Computed values

[DFT (PBE)] FeB in No. 63: near-Fermi-level density of states (DOS, window half-width ≈ 0.4 eV) = 0.747 states/eV per atom, spin polarization ratio near the Fermi energy = -45.44 %, maximum atom-resolved spin moment = 1.385 Bohr magnetons [experimental value: FeB (Pnma): ordered moment 1.1 μB (for Fe, 4 K, magnetisation)]